Calculated properties

La2SiBr2 in P-3m1, #164, Hf incorporated on the La sublattice, 1/18 substitution | r2SCAN+D3(BJ) | cell length a 4.355 Å | lattice parameter c 9.911 Å | doped-site bond distance d_avg, averaged over the 6 nearest neighbours 2.793 Å | relative change in mean atomic volume -2.297 %
HfZr3C2N2 in C2/m | r²SCAN | cell length a 5.679 Å | b-axis length 3.280 Å | lattice parameter c 10.86 Å | density 8.409 g/cm3 | ⟨d_NN⟩ 2.297 Å | average distance d_avg from Zr to the 6 nearest atoms 2.315 Å
La2Pt3Ga4Al in P-4m2, #115 | r²SCAN | cell length a 4.279 Å | lattice parameter c 10.74 Å
In2Al5P3As4 in R3m, #160, Sb incorporated on the As sublattice (site 3 of 4), 1/12 substitution | r²SCAN | cell length a 4.057 Å | lattice parameter c 69.58 Å | doped-site bond distance d_avg, averaged over the 4 nearest neighbours 2.657 Å | relative change in mean atomic volume 1.235 %
IrNi2AgO6 in R3, #146 | r²SCAN (remark: doubtful) | cell length a 5.136 Å | lattice parameter c 13.94 Å
Mg3CdSn2O6 in Pm | r²SCAN | cell length a 6.567 Å | b-axis length 4.164 Å | lattice parameter c 6.766 Å
AgTl2CrCl6 in C2/m, #12, Mg incorporated on the Tl sublattice, 1/8 substitution | r²SCAN | cell length a 12.08 Å | b-axis length 7.038 Å | lattice parameter c 7.391 Å | doped-site bond distance d_avg, averaged over the 5 nearest neighbours 2.468 Å | relative change in mean atomic volume 1.199 %
La2Zn5Al3 in P-4m2, #115 | r²SCAN | cell length a 4.339 Å | lattice parameter c 10.57 Å
Hf4ZrN4 in I4/m, #87, W incorporated on the Hf sublattice, 1/16 substitution | r²SCAN | cell length a 7.171 Å | lattice parameter c 4.499 Å | doped-site bond distance d_avg, averaged over the 5 nearest neighbours 2.266 Å | relative change in mean atomic volume -0.982 %
K2AuBr4 in P4/mmm, Rb substituting for K, 1 in 8 | r²SCAN | cell length a 7.522 Å | lattice parameter c 4.302 Å | doped-site bond distance d_avg, averaged over the 8 nearest neighbours 3.485 Å | relative change in mean atomic volume 1.319 %
Sr5BiAs2 in Fmmm, #69, Zn incorporated on the As sublattice, 1/8 substitution | r²SCAN | cell length a 11.99 Å | b-axis length 12.38 Å | lattice parameter c 14.87 Å | relative change in mean atomic volume 0.167 %
Sr2LaInTe4 in P2/m, I substituting for Te (next to 2 In, 1 La and 3 Sr), 1 in 16 | r²SCAN | cell length a 8.052 Å | b-axis length 4.703 Å | lattice parameter c 8.331 Å | doped-site bond distance d_avg, averaged over the 6 nearest neighbours 3.479 Å | relative change in mean atomic volume 0.040 %
Zn3MoN4 in Pmn2_1, #31 | r²SCAN | cell length a 6.507 Å | b-axis length 5.631 Å | lattice parameter c 5.304 Å [experiment: a = 6.549, b = 5.673, c = 5.311 Å (295 K, diffraction, on the paper's own axes)]
Cs2CaCd2O4 in C2/m, #12 | r²SCAN | cell length a 13.70 Å | b-axis length 3.761 Å | lattice parameter c 9.518 Å
Pd6CuBi in P4/mmm, #123 | r²SCAN | cell length a 4.035 Å | lattice parameter c 7.706 Å
Sb5Se8 in F-43m, #216, Cl incorporated on the Se sublattice (3-fold site), 1/32 substitution | r²SCAN (remark: doubtful: the cells may differ in a second way, such as a distortion that only some of them made, so their differences needn't come from the stated change) | cell length a 11.95 Å | relative change in mean atomic volume 2.624 %
Au4In2Sb in P2_1/m, #11 | r²SCAN | cell length a 6.492 Å | b-axis length 5.596 Å | lattice parameter c 8.715 Å
CaLa2O4 in Fd-3m, #227, Cl incorporated on the O sublattice, 1/16 substitution | HSE | cell length a 10.18 Å | doped-site bond distance d_avg, averaged over the 4 nearest neighbours 2.880 Å | relative change in mean atomic volume 1.525 %
Ru2CoCu4Al in R3m, #160, Mn incorporated on the Ru sublattice (next to 3 Al, 1 Co, 7 Cu and 3 Ru), 1/8 substitution | r²SCAN | cell length a 4.127 Å | lattice parameter c 20.18 Å | doped-site bond distance d_avg, averaged over the 14 nearest neighbours 2.706 Å | relative change in mean atomic volume 0.171 %
Co6PtNi2Al3 in P-1, #2 | GGA-PBEsol | cell length a 4.392 Å | b-axis length 5.055 Å | lattice parameter c 6.676 Å
SrIr2P2 in P3_2, #145 | r²SCAN | cell length a 6.730 Å | lattice parameter c 7.109 Å
AgTl3Te2 in P2_1/c, #14, Cd incorporated on the Tl sublattice (12-fold site), 1/12 substitution | r²SCAN | cell length a 11.24 Å | b-axis length 7.552 Å | lattice parameter c 9.990 Å | doped-site bond distance d_avg, averaged over the 12 nearest neighbours 3.580 Å | relative change in mean atomic volume -0.562 %
CuAl2O4 in Fd-3m, Cl substituting for O, 1 in 16 | GGA-PBEsol | cell length a 8.180 Å | doped-site bond distance d_avg, averaged over the 4 nearest neighbours 2.345 Å | relative change in mean atomic volume 3.691 %
GeSbSe in C2/m, #12 | HSE06+D3 | cell length a 11.69 Å | b-axis length 4.135 Å | lattice parameter c 7.079 Å | density 5.312 g/cm3 | ⟨d_NN⟩ 2.480 Å | lattice parameter β (conventional cell) 91.71 deg